First-principles data

Hf3VCN3 (Amm2) ((001)-layered antiferromagnetic order) was studied in PBE, where its density of states within about 0.4 eV of the Fermi level equals 0.381 states/eV per atom, its largest spin moment on one atom equals 0.611 μB and its energy relative to the ferromagnetic start equals 4.03 meV per V atom.
Within r2SCAN+D3(BJ), Zr4S3Se4Te (Cm) (with the lattice vectors of Mo4S3Se4Te) is found to have a density of states within about 0.4 eV of the Fermi level of 0.484 states/eV per atom.
GeC (Pm) was studied in r2SCAN, where its density of states within about 0.4 eV of the Fermi level equals 0.196 states/eV per atom.
MnS2 (Pa-3) (FM) was studied in LDA, where its density of states within about 0.4 eV of the Fermi level equals 0.746 states/eV per atom, its spin polarisation near the Fermi level equals -89.87 % and its largest spin moment on one atom equals 1.037 μB. In experiments on MnS2 (pyrite, Pa-3), the ordered moment is 5 μB (for Mn).
Within LDA, ScFe6Sn6 (P6/mmm) is found to have a density of states within about 0.4 eV of the Fermi level of 0.923 states/eV per atom, a spin polarisation near the Fermi level of -32.56 % and a largest spin moment on one atom of 2.060 μB.
Within PBE, NbWTi2O8 (Imm2) (uniaxial strain ε = -1% along [010]) is found to have a density of states within about 0.4 eV of the Fermi level of 0.607 states/eV per atom, an energy relative to the unstrained cell of 1.396 meV/atom and a uniaxial stress, positive in tension of -3.731 GPa.
FeCr2O4 (Fd-3m) (+2% biaxial strain in the (001) plane) was studied in PBE (remark: doubtful), where its density of states within about 0.4 eV of the Fermi level equals 0.428 states/eV per atom and its spin polarisation near the Fermi level equals 94.32 %.
PtFe (R-3m) (-3% biaxial strain in the (0001) plane, other dimensions held) was studied in r2SCAN (remark: not the ground state), where its density of states within about 0.4 eV of the Fermi level equals 0.833 states/eV per atom and its largest spin moment on one atom equals 2.851 μB. In experiments on unstrained PtFe (P4/mmm), the ordered moment is 2.8 μB (for Fe).